Experimentally, CaMoO4 (I41/a) has a volume of 12.99 Å³/atom (298 K, diffraction). Calculations on scheelite-type calcium molybdate (I41/a) with MS-PBEl yield a volume of 13.6 Å³ per atom.

Calculations on Sn5Ge2Si3 (Imm2) with PET-MAD-S 1.6 (machine-learned potential) yield a bulk modulus of 55 GPa.

With r²SCAN+D3(BJ), we obtain for PdS2Cl6 (P-1) (at 3 GPa) (remark: doubtful: it relaxed to a cell whose proportions differ from the given one's by over 8%) a calculated band gap of 1.32 eV.

With PET-MAD-S 1.6 (machine-learned potential), we obtain for YScAl2N4 (P2/m) ((001) biaxial strain, ε = +1.2%) a volume of 10.8 Å³ per atom.

With DFT (PBEsol), we obtain for ZnTeO4 (P2/c) (+2.4% biaxial strain in the (010) plane) an energy relative to the unstrained cell of 9.979 meV/atom and a mean in-plane stress, positive in tension of 5.834 GPa.

With PET-OMAD-S (machine-learned potential), we obtain for In4Ga2AsP3Sb2 (P1) a longitudinal speed of sound in a polycrystal of 4.163 km/s, a transverse speed of sound in a polycrystal of 2.229 km/s and an elastic Debye temperature of 248.2 K.

Calculations on GaSc2In2N5 (C2/m) with DFT (PBEsol) (remark: doubtful) yield a mean electron effective mass of 0.18 electron masses.

Calculations on CaTl2I4 (C2/m) with DFT (PBEsol) (remark: doubtful: the cell's symmetry or starting geometry may have kept it from a lower structure) yield a volume of 40.4 Å³ per atom.

With DFT-LDA, we obtain for MnPt7 (Fm-3m) (remark: not the ground state; doubtful: it includes the strain energy of another functional's geometry) a formation energy of -0.07 eV per atom.

Calculations on GaBrI2 (C2/m) with HSE06+D3 yield a calculated smallest direct gap of 3.723 eV.

Calculations on Ta2Ge (I4/mmm) with SOGGA yield a volume of 16.6 Å³ per atom.

With HSE12, we obtain for HfWCu (P4/nmm) a volume of 16.3 Å³ per atom.